First-principles data

compound	symmetry	system	theory	remark	result	measured
NiPd2Sn4	Cm	-	MACE-MPA-0 (machine-learned potential)	-	Voigt–Reuss–Hill shear modulus 32.10 GPa; isotropic Young's modulus in the Voigt–Reuss–Hill (VRH) scheme 85.94 GPa; Poisson's ratio from the Hill-averaged bulk and shear moduli 0.339; polycrystalline longitudinal elastic wave velocity vl 3.886 km s⁻¹; S-wave velocity of the polycrystalline material 1.919 km s⁻¹; Debye temperature from elastic constants 235.1 K	-
MoCr4Al	#216	+1.5% strain along [110], no Poisson relaxation	DFT-r2SCAN	-	DOS near EF (about ±0.2 eV) 0.555 states/eV per atom; energy difference ΔE with respect to the unstrained lattice 3.415 meV per atom; uniaxial normal stress (compression negative) 5.538 GPa	-
Hf11Ru	#71	at the lattice parameters of Nb11Ru	DFT-PBEsol	-	DOS near EF (about ±0.4 eV) 1.091 states/eV per atom	-
C18H10Cl2O2S2	#2	1 GPa	PET-MAD-S 1.6+D3(BJ) (machine-learned potential)	-	V/N 10 A^3/atom	C18H10Cl2O2S2 (P-1) at ambient pressure: volume = 11.20 Å³/atom (130 K, diffraction)
ErAuAg4	#216	-	DFT-r2SCAN	not the ground state	net magnetic moment μ 0.5 μB/atom	-
Y2TiCu6	#191	-	DFT-PBEsol	-	compression modulus 97 GPa	-
Fe3CoNi8	#65	-	PET-OMat-S (machine-learned potential)	-	V/N 11 A^3/atom	-
Cd2AlNS2	Cmc21	-	GW (G0W0@r²SCAN)	-	calculated direct gap Eg,dir 2.824 eV	-
PtPdAgIn	#47	-	DFT-PBEsol	doubtful	average vF 6.047 10⁵ m/s	-
HfSnPtTe6	#156	-	HSE06+D3(BJ)	-	calculated energy gap 0.0 eV	-
BeCd4Se3Te2	#44	at the lattice parameters of BeZn4Se3Te2	DFT-PBEsol	-	average electron effective mass 0.13 m₀	-
HfNbSi4C6	Cm	-	DFT-r2SCAN	-	mean distance between the niobium site and the 4 closest atoms 2.099 Å	-
Al5NAs2Sb2	R3m	-	DFT-r2SCAN	-	density 3.962 g/cc; mean nearest-neighbour (NN) spacing 2.343 Å; unit-cell parameter a 3.994 Å; cell parameter along the c axis 49.35 Å; d_avg (Al site to first-shell neighbours) 2.449 Å	-
Sc5BiTe4	#71	-	r²SCAN+D3(BJ)	-	DOS near EF (about ±0.2 eV) 0.649 states/eV per atom	-
Fe2Co3In	#12	-	DFT-r2SCAN	-	DOS near EF (about ±0.2 eV) 0.505 states/eV per atom; spin polarisation of the electronic states near the Fermi level -47.11 %; largest atomic spin magnetic moment 2.839 Bohr magnetons	-
Pb4N2BrI	#166	-	TPSS	-	DOS near EF (about ±0.2 eV) 0.143 states/eV per atom	-